compound & space group & case & observed & theory & volume [Å3/atom] \\
\hline
ordered CdS0.5Se0.5 & No. 156 & - & - & PET-OMat-S (machine-learned potential) & 28.0 \\
1T-SnSe2 & P-3m1 & -1.5% uniaxial strain along [1-100] & unstrained SnSe2 (P-3m1): volume 25.73 Å³/atom (diffraction) & PBE+D3(BJ) & 25.4 \\
ordered Na0.5Li0.5Te & No. 194 & +1.5% (0001) biaxial strain & - & MACE-MPA-0 (machine-learned potential) & 29.3 \\
ReSSe & P-1 & -2% biaxial strain in the (001) plane & - & PBE+D3(BJ) & 18.6 \\
KNaAl2Te4 & I422 & +1.5% uniaxial strain along [001] & - & DFT (PBEsol) & 29.9 \\
ordered ScTe0.5Se0.5 & No. 156 & +1.6% (0001) biaxial strain & - & r2SCAN+D3(BJ) & 25.1 \\
YAl3N4 & No. 221 & - & - & r2SCAN meta-GGA & 10.4 \\
Pt2Ge & P63/mmc & at 15 GPa & - & DFT (PBEsol) & 14.3 \\
KLaHf2O6 & No. 121 & +1.5% uniaxial strain parallel to [001] & - & DFT (PBE) & 13.9 \\
LiCdH2 & No. 123 & pressure: 10 GPa & - & DFT-LDA & 9.5 \\
TaTiRe2 & P2/m & -1.5% biaxial strain in the (001) plane & - & DFT (PBE) & 15.6 \\
Pt2Cu3Al3 & No. 187 & - & - & MACE-MPA-0 (machine-learned potential) & 15.0 \\